Calculated properties

Crystal, Symmetry, System, Method, Remark, Result, experiment
silicon phosphide, R3m, uniaxially strained by +1% along [1-100], LDA, -, calculated VBM–CBM gap 0.00 eV, unstrained SiP (Cmc21): band gap 1.71 eV
La4S4TeSe, C2/m, -, PET-OMAD-S (machine-learned potential), -, mean atomic volume 33.9 Å³/atom, -
InRh2Zn, Fm-3m, -, HSE06, -, calculated VBM–CBM gap 0.00 eV, -
CsI3Li2, P-4m2, P = 4 GPa, PBEsol, -, mean atomic volume 30.4 Å³/atom, -
HgMg2Te4Zn, Pmm2, "ε_biax = +1.6% in the (100) plane, all other strains zero", r²SCAN, -, strain-induced change in total energy 4.837 meV/atom; half-trace of the in-plane stress tensor (compression negative) 1.423 GPa, -
Cd2SeTe2Zn, I-4m2, strained +3.6% in shear between [001] and [100], Stillinger-Weber (force field), -, lowest zone-center optical phonon frequency (negative if imaginary) 66.61 1/cm, -
As4Hg2SiSn, I-4, -, r2SCAN+rVV10, -, E_f -0.03 eV atom⁻¹, -
Al4AsGaP4, Imm2, -, PET-OMat-S (machine-learned potential), without LO-TO splitting, top zone-centre optical mode 455 1/cm, -